ordered GaP0.75As0.25 (space group Amm2) was studied in GGA-PBEsol, where its volume per atom equals 21 Å³ per atom.
The (010) face of Pb4SSeTe2 (space group C2/m) (11.0 Å thick film) was studied in r²SCAN, where its theoretical smallest direct gap equals 0.564 eV.
Y3Sb2As (space group Immm) was studied in r²SCAN (remark: doubtful: it includes the strain energy of another functional's geometry), where its excess enthalpy over a mechanical mixture of Fm-3m YSb and Fm-3m YAs equals 28.13 meV per atom.
hcp Co (space group P63/mmc) was studied in SevenNet-l3i5 (machine-learned potential), where its volume per atom equals 11 Å³ per atom. Experimentally, it has a volume of 11.08 Å³/atom (diffraction).